* Na2BaMgP2O8 (P-3): r²SCAN volume 12 Å³/atom [experiment: volume 12.17 Å³/atom (diffraction)]